First-principles data

[DFT-LDA] TaTiO4 (space group Cmmm): density of states within about 0.2 eV of the Fermi level = 0.652 states/eV per atom, largest spin moment on one atom = 0.000 μB
[SevenNet-0 (machine-learned potential)] Ti₂GeO₆ (space group C2, monoclinic): bulk modulus = 17 GPa
[revPBE] hcp Tc (space group P63/mmc), (0001) surface, 17.6 Å film (remark: doubtful: it includes the strain energy of another functional's geometry): surface energy = 2.07 J/m²
[MACE-MPA-0 (machine-learned potential)] Mg₃ZnO₄ (space group R3̄m, rhombohedral), H_O center (next to 6 Mg), 1-in-36 replacement: substitution energy = 5.95 eV
[DFT (r2SCAN)] α-tin, neutral V_Sn center, calculated in a cell of 32 atoms: mean outward shift of the defect site's first shell of neighbours = -0.539 Å, largest shift of a host atom = 0.539 Å
[DFT-LDA] rhombohedral Sb2Te3 (space group R-3m), sheet, 2 layers: electron affinity = 4.62 eV
[RPBE] yttrium orthovanadate (110) surface (space group I4₁/amd, tetragonal), 7.5 Å thin film (remark: doubtful: it includes the strain energy of another functional's geometry): surface energy = 0.51 J/m²
[PET-OMAD-S (machine-learned potential)] Ga₃Al₂As₄Sb (010) surface (space group Imm2, orthorhombic), 4.1 Å thin film: surface energy = 0.55 J/m²
[DFT (r2SCAN)] HfZr₃O₈ (space group Pmm2, orthorhombic): lattice constant a = 3.593 Å, lattice constant b = 7.184 Å, lattice constant c = 5.212 Å
[DFT (PBEsol)] β-silicon carbide, B_C center, 1-in-27 replacement (remark: doubtful: the moment doesn't fit the electron count, so bands are partly filled on this k-mesh): net spin moment of the cell = 0.778 μB, largest spin moment on one atom = 0.049 μB
[DFT-LDA] fluorite-type nickel disilicide (111) surface, 6.2 Å thin film: mean distance to the nearest neighbour = 2.294 Å, distance between the film's outermost nuclei = 4.372 Å, shortest distance between two atoms = 2.293 Å
[PBE+D3(BJ)] Ga6TeSe3S2 (space group Cm): lattice constant a = 6.522 Å, lattice constant b = 11.30 Å, lattice constant c = 8.262 Å, density = 4.798 g/cm³, mean distance to the nearest neighbour = 2.439 Å, β of the conventional cell = 105.6 °
[DFT (r2SCAN)] LaScSi₂O₇ (space group C2, monoclinic), neutral V_Si center, calculated in a cell of 33 atoms: mean outward shift of the defect site's first shell of neighbours = -0.156 Å, largest shift of a host atom = 1.321 Å
[PBE+D3(BJ)] HfZr₂Se₆ (space group P3̄m1, trigonal), neutral V_Zr center, calculated in a cell of 36 atoms (remark: doubtful: the moment doesn't fit the electron count, so bands are partly filled on this k-mesh): net spin moment of the cell = 1.751 μB, largest spin moment on one atom = 0.187 μB
[DFT (PBEsol)] theta-tantalum nitride (112̄0) surface (space group P6̄m2, hexagonal), 10.2 Å thin film: mean distance to the nearest neighbour = 2.156 Å, distance between the film's outermost nuclei = 8.606 Å, shortest distance between two atoms = 2.049 Å
[HSE06@PBE] γ-HAlO₂ (space group Cmc2₁, orthorhombic), sheet, 2-layer slab: electron affinity = 0.99 eV
[DFT (PBEsol)] Hf₄AuZn (space group C2/m, monoclinic): shortest distance between two atoms = 2.900 Å
[PET-OMAD-S (machine-learned potential)] germanium-I: volume = 22.8 Å³ per atom [experiment: volume = 22.64 Å³/atom (298 K, diffraction)]
[revPBE] GeSi₂C₂Sn (space group I4̄m2, tetragonal): density of states within about 0.4 eV of the Fermi level = 0.114 states/eV per atom
[DFT (PBE)] mitrofanovite Pt₃Te₄ (101̄1) surface, 3.5 Å thin film: mean distance to the nearest neighbour = 2.591 Å, distance between the film's outermost nuclei = 1.646 Å, shortest distance between two atoms = 2.560 Å
[PET-MAD-S 1.6 (machine-learned potential)] TiMoSi2 (space group Pmn21) (remark: doubtful: it relaxed to a cell whose proportions differ from the given one's by over 8%): bulk modulus = 175 GPa
[r2SCAN+D3(BJ)] zincblende zinc sulphide (110) surface, 15.2 Å thin film: electron affinity = 3.38 eV [experiment: electron affinity = 3.8 eV ((110) face, photoemission ionisation energy minus band gap)]
[DFT (r2SCAN)] AgCuIn₄ (space group I422, tetragonal), neutral In_Cu center, calculated in a cell of 24 atoms (remark: doubtful): density of states within about 0.4 eV of the Fermi level = 0.360 states/eV per atom
[HSE06@PBE] InGa₃N₄ (space group P6₃mc, hexagonal): theoretical widest gap near the Fermi level = 2.341 eV, theoretical gap between filled and empty levels = 2.341 eV [experiment: InGa3N4 (alloy, P63mc): band gap = 2.55 eV (film, 105 nm, 295 K, optical transmission)]